First-principles data

CdSnGe2O7 in C2, no. 5 by HSE06@PBE → calculated Eg (direct) 3.843 eV
ScCu2GaO4 in P-3m1, no. 164, -0.8% axial strain in the [0001] direction by HSE06 → calculated Eg (direct) 3.676 eV
Ga2AlP2Sb in Imm2, -1.5% biaxial strain in the (001) plane by PBEsol → calculated Eg (direct) 0.730 eV
LiGaO2 in Cmmm, no. 65 by HSE06@PBE → calculated Eg (direct) 4.388 eV; vs measured: LiGaO2 (Pna21): band gap 5.6 eV (powder, optical band gap)
Sb2S3 in C2/m, no. 12, -3% axial strain in the [100] direction by PBE0@PBE → calculated Eg (direct) 2.056 eV; vs measured: unstrained Sb2S3 (Pnma): smallest direct gap 1.72 eV (single crystal, optical absorption)
WO3 in Pm-3m, +2.4% biaxial strain in the (001) plane by GW (G0W0@LDA) → calculated Eg (direct) 2.073 eV; vs measured: unstrained WO3 (P21/c): smallest direct gap 3.5 eV (direct optical gap, photoelectrochemical)
wurtzite GaN in P6_3mc, no. 186, under +3.6% shear between [0001] and [11-20] by LDA → calculated Eg (direct) 1.630 eV; vs measured: unstrained GaN (wurtzite, P63mc): band gap 3.39 eV (298 K)
InAl3N4 in P3m1, no. 156 by GW (G0W0@PBE) → calculated Eg (direct) 2.590 eV